HSE06 predicts that HgZn2SeTe2 (space group Cm, No. 8) ((10-10) biaxial strain ε_∥ = +4.5%, ordered-cell indexing) has a calculated largest energy gap near the Fermi level of 0.602 eV and a calculated electronic gap between occupied and empty levels of 0.602 eV.
HSE06 gives a neutral native Bi interstitial in BiTeCl (bismuth telluride chloride) (space group P6_3mc, No. 186) (biaxially strained by -1% in the (0001) plane (ordered-cell indices), supercell of 24 atoms) (remark: doubtful) a calculated largest energy gap near the Fermi level of 0.388 eV. Experiment gives undoped BiTeCl (polar hexagonal layered, P63mc) a band gap of 0.7 eV (optical spectroscopy).